CeNiO3 in R-3c / r2SCAN / highest spin magnetic moment among all atomic sites: 1.537 μB
Zn₄VTi in #123 / PBEsol / basal-plane ρλ: 8.527 10⁻¹⁶ Ω m² / c-axis resistivity–mean free path product: 18.09 10⁻¹⁶ Ω m² / ν_H: 0.292 / speed of sound (longitudinal, polycrystalline): 5.365 km s⁻¹ / transverse elastic wave velocity in the polycrystal: 2.908 km s⁻¹ / θ_D from elastic constants: 402.9 K
InLiTe₂ in #164 / QSGW / theoretical minimum direct energy gap: 1.836 eV; vs measured: InLiTe2 (chalcopyrite, I-42d): band gap = 1.46 eV
ordered ZnSe₀.₁₂₅Te₀.₈₇₅ in #111 / PBEsol / E_f: -0.43 eV/atom
ordered FeAl₁.₅Ga₀.₅ in #5, ε_biax = +0.5% in the (001) plane / PBEsol / atomic volume: 12.6 Å³ per atom
Ba2SrZn2 in P-3m1 / HSE06 / theoretical electronic band gap: 0.00 eV
MgBa₂TeO₆ in #12, cell parameters taken from Sr₂MgTeO₆ / HSE06+BSE / 589 nm refractive index with excitonic contributions included: 1.997
KF in Fm-3m / HSE06 / atomic volume: 19.4 Å³ per atom; vs measured: volume = 19.11 Å³/atom (diffraction)
VNa₂KO₈ in #121 / r2SCAN / atomic volume: 12.7 Å³ per atom
PdRb₂F₅ in #123, (100) plane strained biaxially by +2.4%, remaining dimensions unchanged / SevenNet-l3i5 (machine-learned potential) / lowest optical phonon frequency at Γ (imaginary shown as negative): 28.56 cm^-1
PtNb₂Hf in #131, cell parameters taken from TiNb₂Pt / PBEsol+DMFT / largest lasting magnetic moment of any d shell in the paramagnetic regime: 0.104 μB / maximum instantaneous local moment of a d shell: 1.730 μB / quasiparticle mass renormalisation: 1.079
K3VO4 in Imm2 / HSE06 (remark: without LO-TO splitting) / highest-frequency Γ mode without LO–TO splitting: 892 cm^-1
Cd5SSe3Te in R3m / DD-r2SCANH / theoretical minimum direct energy gap: 1.131 eV
scheelite-type VYO₄ in #88 / HSE06 / theoretical minimum direct energy gap: 4.535 eV; vs measured: VYO4 (zircon, I41/amd): band gap = 3.8 eV (single crystal, optical absorption and reflectance)
Ca₆La₃SrBa₂ in #107, ε_biax = +3% in the (110) plane / HSE06 / density of states N(E) averaged over approximately E_F ± 0.4 eV: 1.176 states/eV per atom / strain-induced change in total energy: 5.730 meV per atom / average in-plane stress (σ_xx + σ_yy)/2 (tensile > 0): 0.683 GPa
ordered Sr₀.₅Ca₀.₅Ru₂P₂ in #65 / PBEsol / mean nearest-neighbour (NN) distance of calcium for a coordination number of 16: 3.206 angstrom
TiSi₃C₄ in #160 / r2SCAN / calculated density: 3.398 g/cm³ / average nearest-neighbor distance: 1.904 angstrom / lattice parameter a: 3.128 angstrom / lattice parameter c: 31.17 angstrom / average nearest-neighbor distance at the 4-coordinate Ti site: 2.005 angstrom
TiCaN₂ in #122, cell parameters taken from CaSnN₂ / r2SCAN / lowest optical phonon frequency at Γ (imaginary shown as negative): 74.21 cm^-1 / mean electronic dielectric constant ε_∞: 6.421 / n_avg (long-wavelength limit, mean over directions): 2.534
Mg₂BaSi₂ in #139 / HSE06 (remark: doubtful: it includes the strain energy of another functional's geometry) / E_f: -0.38 eV/atom
Ag₇CuP₄ in #215 / r2SCAN / calculated density: 7.277 g/cm³ / average nearest-neighbor distance: 2.549 angstrom / lattice parameter a: 5.991 angstrom / mean nearest-neighbour (NN) distance of copper for a coordination number of 4: 2.452 angstrom / mean nearest-neighbour (NN) distance of silver for a coordination number of 4: 2.618 angstrom
TaTi in #74 / r2SCAN / calculated density: 10.84 g/cm³ / average nearest-neighbor distance: 2.781 angstrom / lattice parameter a: 3.351 angstrom / b lattice parameter: 4.658 angstrom / lattice parameter c: 8.983 angstrom / average nearest-neighbor distance at the 2-coordinate Ta site: 2.765 angstrom
Pb₂CaBr₂Cl₄ in #8 / rVV10 / bulk modulus: 20 GPa
Mg4SSeTe2 in Amm2 / PET-OMat-S (machine-learned potential) / E_f: -1.07 eV/atom
GaN in #160 / MACE-MPA-0 (machine-learned potential) / atomic volume: 11.7 Å³ per atom; vs measured: GaN (P63mc): volume = 11.52 Å³/atom (diffraction)
Sn2GeSi in Pmm2 / mBEEF / E_f: 0.14 eV/atom
SnCu₅ in #216 / MS-B86bl / E_f: 0.04 eV/atom
Heusler FeCo2Ge in Fm-3m, +1.6% uniaxial strain along [111] / HSE06 / lowest optical phonon frequency at Γ (imaginary shown as negative): 190.4 cm^-1
Pt₃ScLu₂Li₃Si₃ in #44 / r2SCAN+SOC (remark: doubtful: it includes the strain energy of another functional's geometry) / E_f: -0.93 eV/atom
Au₂S in #224, pressure: 2 GPa / PBEsol / theoretical electronic band gap: 1.83 eV
WTaN in #157 / HSE06 (remark: doubtful: it includes the strain energy of another functional's geometry) / E_f: -0.53 eV/atom
AlNb2W3 in P4/mmm / PBEsol / density of states N(E) averaged over approximately E_F ± 0.2 eV: 0.724 states/eV per atom / VRH shear modulus G: 88.44 GPa / isotropic Young's modulus in the Voigt–Reuss–Hill (VRH) scheme: 235.4 GPa / elastic stiffness coefficient c11: 334.0 GPa / elastic stiffness coefficient c12: 185.0 GPa / elastic stiffness coefficient c13: 159.4 GPa
Mn3V2O8 in P-1 / vdW-DF-cx (remark: doubtful) / electron effective mass m*: 2.77 m_e